At the DFT-LDA level, CoCuAl (F-43m) shows a net magnetic moment of 0.00 μB per atom. According to GGA-PBEsol, TiHf2NbO8 (P2) has a net magnetic moment of 0.06 μB per atom. According to r²SCAN, HfMnCo (Imma) (remark: not the ground state) has a net magnetic moment of 0.90 μB per atom. According to DFT-LDA, Fe$_{2}$PtPd (Cmmm) (at 4 gigapascals) has a net magnetic moment of 1.58 μB per atom. According to GGA-PBE, BaMnPSb (I4/mmm) has a net magnetic moment of 0.00 μB per atom. According to HSE, CoAl$_{2}$O$_{4}$ (Fd-3m) (biaxial ε$_{∥}$ = +1.2%, (001) plane) has a net magnetic moment of 0.00 μB per atom. According to DFT-LDA, Hf3VCN3 (Amm2) (+3% shear strain between [010] and [001]) has a net magnetic moment of 0.02 μB per atom. According to rev-vdW-DF2, ZnFeSe$_{2}$ (P-4m2) (remark: not the ground state) has a net magnetic moment of 0.98 μB per atom. According to GGA-PBE, CrFeCuIn (P4mm) (at 8 GPa) (remark: not the ground state) has a net magnetic moment of 1.15 μB per atom. At the r2SCAN+D3(BJ) level, ErHf (P-6m2) shows a net magnetic moment of 1.41 μB per atom. According to GGA-PBE, Hf$_{5}$CoBi$_{3}$ (P6$_{3}$/mcm) has a net magnetic moment of 0.00 μB per atom. According to r²SCAN, Mn$_{4}$Sn$_{2}$O$_{9}$F$_{2}$ (C2/m) has a net magnetic moment of 0.71 μB per atom. According to r²SCAN, Pt4VNb3O13 (R3m) has a net magnetic moment of 0.10 μB per atom. At the r²SCAN level, Fe (Im-3m) (+0.8% biaxial strain in the (001) plane) shows a net magnetic moment of 2.46 μB per atom. When unstrained Fe (Im-3m) is measured, the saturation moment per atom is 2.22 μB (magnetization). At the HSE03 level, Mg$_{2}$CuZnO$_{4}$ (R3m) shows a net magnetic moment of 0.12 μB per atom. At the rVV10 level, NiIn$_{2}$O$_{4}$ spinel shows a net magnetic moment of 0.29 μB per atom. At the GGA-PBEsol level, HfCoNiSi2 (I-4m2) (+2.4% shear strain between [001] and [110]) shows a net magnetic moment of 0.08 μB per atom. According to PBE+U, La$_{2}$TiBiO$_{6}$ (R3) (at 4 gigapascals) has a net magnetic moment of 0.10 μB per atom. According to PBE+U, Na$_{4}$VNi$_{3}$O$_{8}$ (R-3m) has a net magnetic moment of 0.31 μB per atom. According to GGA-PBEsol, CrMn2Te3 (C2/m) has a net magnetic moment of 0.11 μB per atom. According to GGA-PBE, Fe3Co2Ni (P4/mmm) has a net magnetic moment of 2.09 μB per atom. At the GGA-PBEsol level, PdNi$_{3}$ (Cmmm) ([001] axis strained uniaxially by +1%) shows a net magnetic moment of 0.60 μB per atom. When unstrained Ni0.75Pd0.25 (alloy, Fm-3m) is measured, the saturation moment per atom is 0.59 μB. At the PW91 level, Co$_{3}$Fe (Pm-3m) shows a net magnetic moment of 1.88 μB per atom. According to revPBE, GdScO$_{3}$ (P3m1) has a net magnetic moment of 1.40 μB per atom. At the PBE+U level, Cs$_{2}$Bi$_{2}$Fe$_{2}$O$_{7}$ (P-3m1) shows a net magnetic moment of 0.00 μB per atom. At the GGA-PBEsol level, K2RuCl3Br3 (R3m) (+3% biaxial strain in the (0001) plane) shows a net magnetic moment of 0.22 μB per atom. According to GGA-PBEsol, HfMn$_{3}$Fe$_{3}$SiGe$_{5}$ (P2) (biaxial ε$_{∥}$ = -0.8%, (100) plane) has a net magnetic moment of 0.71 μB per atom. At the GGA-PBE level, Co (Fm-3m) (+1.5% uniaxial strain along [111], other dimensions held) shows a net magnetic moment of 1.67 μB per atom. When unstrained Co (fcc, Fm-3m) is measured, the saturation moment per atom is 1.7 μB (approximate value). At the GGA-PBEsol level, YNi$_{5}$ (P6/mmm) shows a net magnetic moment of 0.22 μB per atom. According to revPBE, a nanosheet of CrNbSe$_{4}$ has a net magnetic moment of 0.49 μB per atom. According to LDA (VWN), Ni2In-type FeNiGe has a net magnetic moment of 0.72 μB per atom. According to GGA-PBEsol, DyCeFe$_{2}$Si$_{2}$ (P4mm) (biaxial ε$_{∥}$ = +0.5%, (001) plane) has a net magnetic moment of 0.80 μB per atom.